First-principles data

MACE-MPA-0 (machine-learned potential) gives orthorhombic Ge1 Ni1 Ti1 (Pnma, orthorhombic) (uniaxial strain ε = +1% along [010]) a volume of 14.2 Å3/atom.
When unstrained Au2S (Pn-3m) is measured, the volume is 21.09 Å³/atom (diffraction). CHGNet 0.3.0 (machine-learned potential) predicts that cubic gold(I) sulfide (Pn3̄m, cubic) (uniaxial strain ε = +0.8% along [111]) has a volume of 25.9 Å3/atom.
DFT (LDA) predicts that monoclinic Ca1 I6 Pb2 (C2/m, monoclinic) has a volume of 38.8 Å3/atom.
hybrid DFT (HSE06) predicts that cubic Co3 Fe1 Mn4 (Im3̄m, cubic) (remark: doubtful) has a volume of 13.8 Å3/atom.
r²SCAN+SOC gives tetragonal Al4 Sr1 Y1 (I4̄m2, tetragonal) a volume of 24.8 Å3/atom.
PET-MAD-S 1.6 (machine-learned potential) predicts that orthorhombic Hf2 Pd3 Zn6 Zr1 (Imm2, orthorhombic) has a volume of 15.8 Å3/atom.
rSCAN gives tetragonal Ca1 Sr2 (I4/mmm, tetragonal) a volume of 52.1 Å3/atom.
DFT (PBEsol) gives orthorhombic C1 Ge1 Si2 (Pmn2₁, orthorhombic) a volume of 14.6 Å3/atom.
DFT (PBEsol) predicts that tetragonal Br5 Ni1 Rb2 (I4mm, tetragonal) has a volume of 32.6 Å3/atom.
r²SCAN+D3(BJ)-ATM gives Ti3AuN (Pm-3m) (+3% biaxial strain in the (001) plane) a volume of 14.4 Å3/atom.
HSE12s gives monoclinic Au1 Cu1 I4 Rb1 Tl1 (C2, monoclinic) a volume of 42.2 Å3/atom.
DFT (PBEsol) gives cubic perovskite CsCaCl3 (Pm-3m) a volume of 30.7 Å3/atom.
PBEsol+D3(BJ)-ATM predicts that BeCdO2 (Pmn21) has a volume of 10.0 Å3/atom.
PET-OMat-S (machine-learned potential) predicts that RbLiTe (P4/nmm) has a volume of 33.0 Å3/atom.
GFN1-xTB (tight binding) gives trigonal ordered Sn₀.₂₅Ge₀.₁₂₅Si₀.₆₂₅ (P3m1, trigonal) ((0001) plane strained biaxially by +1.6%) a volume of 25.3 Å3/atom.
DFT (PBEsol) gives orthorhombic Ge1 Mg1 O4 Pb1 (Pmc2₁, orthorhombic) a volume of 12.9 Å3/atom.